Calculated properties

cubic Au<sub>7</sub>Mo in Fm-3m, no. 225 by PET-OMat-S (machine-learned potential) => lowest zone-centre optic mode frequency (negative when imaginary) 53.81 cm-1
ScNbO4 in P-4m2 by PBE => volume per atom 10.9 Å³ per atom
ZrWO5 in I4mm, at 3 GPa by PBE => volume per atom 19.2 Å³ per atom
trigonal nickel bromide in P-3m1, no. 164, starting from the C2/m structure by LDA => maximum spin magnetic moment on a single atom 1.343 μ_B [experimental value: NiBr2 (R-3m): ordered moment 2 μB (for Ni)]
hexagonal ZnLiB<sub>2</sub> in P-6m2, no. 187, P = 2 GPa by PBE => cell length a 3.841 angstrom, lattice parameter c 3.203 angstrom, density ρ 3.811 g/cm^3, mean nearest-neighbor separation 1.910 angstrom, shortest Zn nearest-neighbour distance 2.218 angstrom, distance from zinc to the furthest atom in its first coordination sphere 2.218 angstrom
VCr3Si4 in R3, +2.4% biaxial strain in the (0001) plane, other dimensions held by r2SCAN => density of states within about 0.2 eV of the Fermi energy 0.868 states/eV per atom
SrFe2HfO6 in R32, on the lattice of SrAl2HfO6 by PBEsol => density of states within about 0.2 eV of the Fermi energy 0.430 states/eV per atom, spin polarisation in the vicinity of the Fermi level -66.29 %, maximum spin magnetic moment on a single atom 2.485 μ_B
orthorhombic CoSc<sub>3</sub>C<sub>4</sub> in Immm, no. 71, +1% (001) biaxial strain by PET-MAD-S 1.6 (machine-learned potential) => strain energy 2.355 meV/atom, direction-averaged in-plane stress σ<sub>ip</sub> (positive for tension) 3.384 GPa
wurtzite aluminum nitride in P6<sub>3</sub>mc, no. 186, -4.5% (11-20) biaxial strain by GW (G0W0 from PBE) => theoretical E<sub>g</sub> (direct) 6.030 eV [experimental value: unstrained AlN (hexagonal, P63mc): band gap 5.9 eV (293 K)]
TaPtSe4 in P2/m, at 6 GPa by PBE+D3(BJ) => cell length a 5.423 angstrom, b-axis length 3.557 angstrom, lattice parameter c 6.086 angstrom, density ρ 9.788 g/cm^3, mean nearest-neighbor separation 2.537 angstrom
lisitsynite (KBSi<sub>2</sub>O<sub>6</sub>), under uniaxial strain of +3% in the [001] direction by r2SCAN => volume per atom 12.5 Å³ per atom [experimental value: unstrained KBSi2O6 (P212121): volume 12.23 Å³/atom (diffraction)]
cubic PtTiSi in F-43m, no. 216 by PBE => volume per atom 17.1 Å³ per atom
monoclinic ordered ZrSi<sub>0.875</sub>Ge<sub>0.125</sub> in C2/m, no. 12 by r2SCAN (remark: doubtful: it includes the strain energy of another functional's geometry) => formation energy -0.57 eV per atom
silicon phosphide, atomically thin sheet by LAK (remark: doubtful) => CBM effective mass 0.28 m₀
monoclinic AlIn<sub>3</sub>Sc<sub>2</sub>N<sub>6</sub> in Cm, no. 8, -2.4% (001) biaxial strain by MACE-MPA-0 (machine-learned potential) => strain energy 11.80 meV/atom, direction-averaged in-plane stress σ<sub>ip</sub> (positive for tension) -7.165 GPa
Ga4AlP5 in R3m, +4.5% shear strain between [11-20] and [1-100] by PBEsol => harmonic mean of the directional hole effective masses 0.236 m₀, strain energy 7.156 meV/atom, shear stress 2.520 GPa